Computed values

Formula, Symmetry, Case, measured, Theory, Remark, Result
ScBi3Se6, P21/m, "(010) surface, 4.0 Å film", -, DFT (PBEsol), -, computed smallest direct gap 1.410 eV
Ca₃In₃Sn₂, Cmcm, "(110)-oriented surface, t_film = 8.7 Å", -, r2SCAN meta-GGA, -, work function 3.93 eV
γ-InSe, R3m, -, "hole mass 0.73 m_e (3-layer polytype, in the basal plane, photoluminescence of acceptor levels)", r2SCAN+D3(BJ), -, hole mass (harmonic mean over directions) 0.223 m_e
GaInScZr, P4mm, "(110)-oriented surface, t_film = 6.5 Å", -, r2SCAN meta-GGA, -, mean distance to the nearest neighbour 2.966 Å; distance between the film's outermost nuclei 4.566 Å; shortest distance between two atoms 2.889 Å
Mo₂TaTi, P4mm, "neutral titanium on the molybdenum site (8-fold site), supercell size: 32 atoms", -, r2SCAN meta-GGA, -, mean outward shift of the defect site's first shell of neighbours 0.030 Å; largest shift of a host atom 0.035 Å
CoGeTa, Pnma, -, -, LAK, -, density of states within about 0.4 eV of the Fermi level 0.423 states/eV per atom
Ge₃SiSn₃, Cm, "neutral tin vacancy (site 5 of 6), supercell size: 42 atoms", -, DFT (PBEsol), -, density of states within about 0.4 eV of the Fermi level 0.215 states/eV per atom
CoNi5Cu4, P4/mmm, "(110) surface, 7.0 Å film", -, DFT (PBEsol), -, surface energy 2.38 J/m2
CN₄Nb₄Ta, I4mm, "(110)-oriented surface, t_film = 6.6 Å", -, HSE06 hybrid DFT, -, density of states within about 0.2 eV of the Fermi level 0.360 states/eV per atom
AlCoTi, Cmcm, "(110)-oriented surface, t_film = 10.9 Å", -, EAM (force field), -, surface energy 1.63 J/m2
1T-CrTe₂, P3̄m1, "two-dimensional crystal, 1-layer", -, r2SCAN+rVV10, doubtful: it includes the strain energy of another functional's geometry, formation energy -0.24 eV/atom
La3AuAg3, Imm2, "(100) surface, 5.6 Å film", -, optPBE-vdW, doubtful: it includes the strain energy of another functional's geometry, surface energy 0.92 J/m2